First-principles data

- hexagonal strontium monotelluride (SrTe) [P63/mmc, no. 194]: DFT-r2SCAN shear modulus μ 21 GPa, Young's modulus 53 GPa
- cubic Mo6OsSi [Pm-3, no. 200]: DFT-r2SCAN shear modulus μ 119 GPa, Young's modulus 313 GPa
- tetragonal Co6Ni4Pd3Cu11 [I4/mmm, no. 139]: DFT-r2SCAN shear modulus μ 69 GPa, Young's modulus 185 GPa
- rhombohedral iron(II) orthosilicate (Fe2SiO4) [R3m, no. 160]: DFT-r2SCAN shear modulus μ 79 GPa, Young's modulus 209 GPa [lab value: Fe2SiO4 (Pnma): Young's modulus = 141 GPa (296 K, from the bulk modulus and Poisson's ratio measured by Chung); Fe2SiO4 (fayalite (olivine), Pnma): shear modulus = 50.7 GPa (single crystal, 298 K, isotropic average from recommended single-crystal moduli)]
- hexagonal TiVSi4 [P6422, no. 181]: DFT-r2SCAN shear modulus μ 149 GPa, Young's modulus 345 GPa
- orthorhombic cobaltous sulfate (CoSO4) [Cmcm, no. 63]: r²SCAN+U shear modulus μ 44 GPa, Young's modulus 111 GPa
- triclinic CuZn9O10 [P1, no. 1]: r²SCAN+U+rVV10 shear modulus μ 26 GPa, Young's modulus 74 GPa
- tetragonal Bi2InO2SeSCl [I4mm, no. 107]: r²SCAN+rVV10 shear modulus μ 37 GPa, Young's modulus 96.2 GPa
- orthorhombic Ga5P3Se2S [Pmm2, no. 25]: DFT-r2SCAN shear modulus μ 37 GPa, Young's modulus 92 GPa
- orthorhombic TcFeCo2 [Cmcm, no. 63]: DFT-PBEsol shear modulus μ 162 GPa, Young's modulus 410 GPa
- tetragonal V12Fe5B2 [P4/mbm, no. 127]: DFT-r2SCAN shear modulus μ 96 GPa, Young's modulus 243 GPa
- monoclinic SrAcFeTaO6 [P21, no. 4]: r²SCAN+U shear modulus μ 57 GPa, Young's modulus 152 GPa